DFT results

| Formula | Symmetry | System | Functional | Remark | Calculated E$_g$ [eV] | lab value |
|---|---|---|---|---|---|---|
| Cd$_3$P$_3$Pr | P6$_3$/mmc | - | r2SCAN | 4f levels left out | 0.6 | - |
| Cl$_3$Tl | P$\bar{6}$2c | - | r2SCAN+rVV10 | - | 1.8 | - |
| Ca-Nd-Ni compound Ca₂NdNi₄ | R3̄m | - | r2SCAN | 4f levels left out | 0.0 | - |
| AlNaPo$_2$ | I4/mcm | - | r2SCAN+rVV10 | - | 1.2 | - |
| Ga$_4$HNb$_4$Pt$_4$ | Cmm2 | no spin | r2SCAN | - | 0.0 | - |
| ThCu2Sn2 | P4/nmm | - | r2SCAN | - | 0.0 | - |
| orthorhombic perovskite BaS$_3$Zr | - | - | r2SCAN+rVV10 | - | 1.0 | band gap = 1.81 eV (distorted perovskite, ceramic, 300 K, photoluminescence) |
| GaGeLuO$_5$ | Pbam | - | HSE06 | - | 5.1 | - |
| CsCl-type RuTi | - | - | r2SCAN | - | 0.0 | band gap = 0 eV (B2, a metal, no gap) |
| Cl$_{32}$Cu$_7$Ga$_7$Hg$_2$ | P1 | - | HSE06 | - | 1.9 | - |
| wurtzite BeSe | P6$_3$mc | - | r2SCAN | - | 3.7 | BeSe (adamantine, F-43m): band gap = 4.3 eV (300 K) |
| Cs2Sn2O3 | I213 | - | an optimally tuned hybrid with spin-orbit coupling | - | 2.9 | - |